First-principles data

We ran SG4 on LiCuTe [F-43m, no. 216] and found that its CBM effective mass is 0.12 m0.
When CsRbHOCl [P1, no. 1] is calculated with GAM (remark: without LO-TO splitting), the highest phonon wavenumber at q = 0 (without LO–TO splitting) is 3866 cm-1.
When BaIn2 [P6/mmm] is calculated with DFT (r2SCAN), the cell volume per atom is 36.3 Å³ per atom.
We ran PET-MAD-S 1.6 (machine-learned potential) on Pd4CuIn3 [P4/mmm, no. 123] and found that its C44 is 56.52 GPa and its Hill-averaged Poisson ratio is 0.402.
When TaMo6 [R-3m, no. 166] is calculated with GAM, the cell volume per atom is 16.0 Å³ per atom.
When HfZrN2O [I4mm, no. 107] (at 3 GPa) is calculated with HSE06+BSE, the Eb^exc of the direct-exciton ground state is 0.334 eV, the energy of the first bright exciton is 2.878 eV and the n at 589 nm including e–h interaction is 2.507.
We ran r²SCAN+SOC on Cu3Sc3SiSe8 [P-4, no. 81] (-2.4% biaxial strain in the (001) plane) and found that its cell volume per atom is 24.3 Å³ per atom.
We ran rigid-ion Morse (force field) on Mg2ZnO3 [Immm] and found that its cell volume per atom is 9.4 Å³ per atom.
We ran hybrid DFT (HSE06) on CsYSe2 [R3m, no. 160] and found that its calculated density is 4.841 g/cc, its mean nearest-neighbour distance is 3.062 Å, its cell parameter a is 4.230 Å, its unit cell dimension c is 25.22 Å and its avg. NN distance at the Y site (6 neighbors) is 2.895 Å.
When TaNb3CN [Imm2, no. 44] is calculated with DFT (PBEsol), the min. optical phonon freq. at Γ (imag. as negative) is 131.8 cm-1.
We ran DFT (PBEsol) on FrKBr2 [R-3m, no. 166] and found that its min. optical phonon freq. at Γ (imag. as negative) is 51.92 cm-1, its average ε∞ is 2.734, its n_avg (long-wavelength limit, mean over directions) is 1.653 and its extraordinary minus ordinary refractive index is 0.013.
We ran r²SCAN+D4 on KAg2PTe4 [I-42m] and found that its heat of formation is -0.24 eV atom⁻¹.
We ran hybrid DFT (HSE06) on Ti3Ag [P4/mmm, no. 123] and found that its min. optical phonon freq. at Γ (imag. as negative) is 112.4 cm-1.
When SnCd4Se5 [I-4, no. 82] (+3% biaxial strain in the (001) plane, other dimensions held) is calculated with DFT (r2SCAN), the mean nearest-neighbour distance is 2.737 Å, the minimum distance from Se to its nearest neighbors is 2.713 Å and the maximum first-shell Se–neighbour separation r_max is 2.947 Å.
We ran DFT (r2SCAN) on Ag4CaP2 [R-3m] and found that its heat of formation is -0.31 eV atom⁻¹.
We ran DFT (PBEsol) on Mg2IrSi2 [P4/mbm, no. 127] (remark: without LO-TO splitting) and found that its highest phonon wavenumber at q = 0 (without LO–TO splitting) is 467 cm-1.
When Zr2VFe3 [R-3m, no. 166] (at 16 GPa) is calculated with DFT (PBEsol), the cell volume per atom is 13.0 Å³ per atom.
We ran N12 on AlIn3N4 [P-43m, no. 215] (remark: doubtful) and found that its n_avg (long-wavelength limit, mean over directions) is 2.876.
When HgZn2S2Se [Imm2, no. 44] is calculated with hybrid DFT (HSE06), the cell parameter a is 3.979 Å, the lattice parameter b is 12.07 Å, the unit cell dimension c is 5.686 Å, the calculated density is 5.768 g/cc, the mean nearest-neighbour distance is 2.404 Å and the average distance d_avg from Hg to the 4 nearest atoms is 2.600 Å.
When BaCaBiTaO6 [Cm] is calculated with r²SCAN+rVV10, the cell volume per atom is 14.7 Å³ per atom.
When Pt4Te4SSe3 [Cm, no. 8] is calculated with r²SCAN+rVV10, the electronic density of states near the Fermi level (within about 0.4 eV) is 0.298 states/eV per atom.
We ran HSE06+D3(BJ) on Hf5C [R-3m, no. 166] and found that its heat of formation is -0.32 eV atom⁻¹.
When Zr2WSi6 [C222, no. 21] is calculated with DFT (PBEsol), the min. optical phonon freq. at Γ (imag. as negative) is 107.3 cm-1, the electron-phonon coupling parameter is 0.255 and the electron MFP at 300 K is 13.84 nm.
We ran vdW-DF-cx on TaNi5 [P-62m, no. 189] (on the lattice of VNi5) and found that its electronic density of states near the Fermi level (within about 0.2 eV) is 0.746 states/eV per atom.
Measurements on unstrained AlSb (F-43m) find a highest zone-centre phonon of 319 cm⁻¹ (infrared reststrahlen reflectivity). When AlSb [F-43m] (-2% uniaxial strain along [111]) is calculated with DFT (r2SCAN) (remark: without LO-TO splitting), the highest phonon wavenumber at q = 0 (without LO–TO splitting) is 323 cm-1.
As measured, unstrained Fe0.5Ni0.5 (alloy, Fm-3m) has a saturation moment per atom of 1.69 μB (experimental value quoted from Swartzendruber et al.). When tetrataenite (NiFe) (+1.5% uniaxial strain along [100]) is calculated with DFT (r2SCAN), the magnetic moment per atom is 1.78 μB per atom.
We ran DFT (PBEsol) on IrCrO4 [Cmmm] and found that its electronic density of states near the Fermi level (within about 0.4 eV) is 0.355 states/eV per atom, its DOS spin polarization near EF is 28.41 %, its maximum phonon frequency at Γ (simulation cell) is 731.8 cm-1 and its largest on-site spin moment is 1.763 Bohr magnetons.
We ran vdW-DF3-opt2 on AgInC4N4 [P-43m, no. 215] and found that its cell volume per atom is 25.9 Å³ per atom.
When NaLiClBr [Pmm2, no. 25] is calculated with DFT (r2SCAN), the cell volume per atom is 27.0 Å³ per atom.
When BeO (beryllia) [P42/mnm, no. 136] (-1% uniaxial strain along [110]) is calculated with MS0, the strain energy per atom is 0.908 meV per atom and the uniaxial tensile stress (negative in compression) is -3.672 GPa.
When SrGeF6 (strontium hexafluorogermanate) [Fm-3m, no. 225] is calculated with DFT (PBEsol), the calculated energy band gap is 6.28 eV.
We ran DFT (r2SCAN) on AuFeI4 [I-4, no. 82] (remark: not the ground state; without LO-TO splitting) and found that its highest phonon wavenumber at q = 0 (without LO–TO splitting) is 225 cm-1.